Lattice constant a: calculated and measured

V4CP2 (P-62m)
- calculated, DFT-PBE: 9.545 Å
- experiment: 9.567 Å (X-ray diffraction)

half-Heusler LiGaSi
- calculated, DFT-PBEsol: 5.841 Å
- calculated, DFT (r2SCAN): 5.83 Å
- experiment: 6.091 Å (diffraction)

CeFe4As12 (Im-3)
- calculated, DFT-PBEsol: 8.205 Å
- experiment: 8.296 Å (filled skutterudite)

Lu4NiCd (F-43m)
- calculated, DFT-PBEsol: 12.96 Å
- calculated, DFT-PBE: 13.2 Å
- experiment: 13.219 Å (Guinier powder X-ray diffraction)

URh2Ge2 (I4/mmm)
- calculated, DFT-PBEsol: 4.033 Å
- experiment: 4.155 Å (ThCr2Si2 type, polycrystal)

BaTb2PdO5 (P4/mbm)
- calculated, DFT-PBEsol: 6.505 Å
- experiment: 6.575 Å (diffraction)

D023 MnPd3 (I4/mmm)
- calculated, DFT (r2SCAN): 3.917 Å
- calculated, DFT-PBE: 3.933 Å
- experiment: 3.87 Å (long-period Cu3Au-type superlattice, powder, neutron diffraction)
- experiment: 3.913 Å (diffraction)

SrZn11 (I41/amd)
- calculated, DFT (r2SCAN): 10.59 Å
- experiment: 10.749 Å (298 K, diffraction)

LaFe12B6 (R-3m)
- calculated, DFT-PBE: 9.617 Å
- experiment: 9.61 Å (SrNi12B6 type, 298 K)
- experiment: 9.631 Å (SrNi12B6 type, 298 K)

DyFe4Cu3O12 (Im-3)
- calculated, DFT-PBEsol: 7.087 Å
- experiment: 7.314 Å (300 K, diffraction)

IrO2 (P42/mnm)
- calculated, PBE0: 4.47 Å
- calculated, DFT (LDA): 4.433 Å
- calculated, DFT-PBEsol: 4.477 Å
- calculated, vdW-DF2: 4.626 Å
- calculated, DFT (r2SCAN): 4.488 Å
- experiment: 4.49 Å (rutile)

geikielite (MgTiO3)
- calculated, DFT (LDA): 5 Å
- calculated, DFT (r2SCAN): 5.054 Å
- calculated, revTPSS: 5.074 Å
- calculated, hybrid DFT (HSE06): 5.043 Å
- calculated, PBE0: 5.043 Å
- experiment: 5.054 Å (ilmenite, ceramic, hexagonal setting, X-ray diffraction)
- experiment: 5.055 Å (ilmenite)